First-principles data

SnSiGeO6 (P1), +2.4% biaxial strain in the (010) plane, other dimensions held; LDA; harmonic average of the effective mass of holes over crystal directions: 3.653 m₀
cubic titanium(IV) oxide (Fm$\bar{3}$m); MACE-MPA-0+D3(BJ) (machine-learned potential); enthalpy of formation: -3.00 eV atom⁻¹ [expt.: TiO2 (phase not stated): formation enthalpy -939.7 kJ/mol (298.15 K)]
PbSi$_6$C$_4$Ge$_3$ (R3m); LAK; mean density of states in a window of roughly ±0.4 eV centred on E$_F$: 0.220 states/eV per atom
HfTiCl6 (P312), at 3 GPa; PBE+D3(BJ); a-axis lattice constant: 5.913 Å; cell length c: 5.626 Å; ρ: 4.280 g cm⁻³; mean NN distance: 2.444 Å; mean distance between the titanium site and the 6 closest atoms: 2.442 Å
cerium monosilicide (Pnma), -1% [010] uniaxial strain; CHGNet 0.3.0 (machine-learned potential); cell volume per atom: 22.9 Å³ per atom [expt.: unstrained CeSi (Pnma): volume 24.42 Å³/atom (diffraction)]
GaAlBi2 (P-4m2); GGA-PBE; ρ: 6.385 g cm⁻³; mean NN distance: 2.789 Å; a-axis lattice constant: 4.566 Å; cell length c: 6.420 Å; mean distance between the bismuth site and the 4 closest atoms: 2.791 Å
HfGe$_2$SiO$_8$ (C2/m); r²SCAN; conduction-band effective mass: 0.37 m₀
diindium trisulfide (Imm2); PET-MAD-S 1.6 (machine-learned potential); relative energy vs. the I41/amd polymorph: 50.41 meV/atom
YGaAl$_2$N$_4$ (P$\bar{4}$2m), +3.6% shear, axes [110] and [001]; RPBE; conduction-band effective mass: 0.24 m₀
ordered FeSn$_{0.5}$Si$_{0.5}$ (P$\bar{6}$m2), at a pressure of 6 GPa; GGA-PBEsol; mean density of states in a window of roughly ±0.4 eV centred on E$_F$: 0.894 states/eV per atom; spin polarization near E$_F$: -59.55 %; largest local spin magnetic moment μ$_{spin}$: 1.114 Bohr magnetons
CoPb$_3$S$_4$ (Cmmm); SevenNet-0 (machine-learned potential) (remark: not the ground state); cell volume per atom: 23.5 Å³ per atom
CoPd (R$\bar{3}$m), -0.5% [0001] uniaxial strain; MEAM (force field); cell volume per atom: 13.2 Å³ per atom